{"formula": "Pt2Cu5Ni", "sg": "I4/mmm", "case": "(100)-plane biaxial strain: -2%", "xc": "r2SCAN", "mean atomic volume [Å3/atom]": 12.1}
{"formula": "ramsdellite TiO2", "sg": "Pnma", "case": "under 5 GPa pressure", "xc": "GFN1-xTB (tight binding)", "mean atomic volume [Å3/atom]": 9.4, "lab value": "TiO2 (Pnma) at ambient pressure: volume = 11.43 Å³/atom (diffraction)"}
{"formula": "InGa3PSb2As", "sg": "Pmm2", "case": "uniaxially strained by -3% along [001]", "xc": "r2SCAN+D3(BJ)-ATM", "calculated electronic band gap [eV]": 0.32}
{"formula": "HfPtO4", "sg": "I4_1md", "case": "keeping the GePtO4 lattice", "xc": "r2SCAN", "wavenumber of the lowest-lying optical phonon at the Brillouin zone centre (negative if imaginary) [cm-1]": -199.4}
{"formula": "NbPdS2", "sg": "R-3m", "xc": "PET-OMat-S (machine-learned potential)", "second-order elastic constant C44 [GPa]": 19.47, "Poisson's ratio (Voigt–Reuss–Hill average)": 0.330, "longitudinal wave velocity of the polycrystalline aggregate [km s⁻¹]": 4.943, "transverse sound velocity v_t of the polycrystalline aggregate [km s⁻¹]": 2.491, "Debye temperature from elastic constants [K]": 316.4}
{"formula": "Ru2Si3", "sg": "P-3m1", "xc": "revTPSS", "mean atomic volume [Å3/atom]": 13.9, "lab value": "Ru2Si3 (P-4c2): volume = 13.47 Å³/atom (diffraction)"}
{"formula": "CuInGeS4", "sg": "I-4", "xc": "r2SCAN", "static dielectric constant": 9.5}
{"formula": "LaInO3", "sg": "P6_3/mmc", "case": "(0001)-plane biaxial strain: +2.4%", "xc": "PBEsol", "wavenumber of the lowest-lying optical phonon at the Brillouin zone centre (negative if imaginary) [cm-1]": 71.53}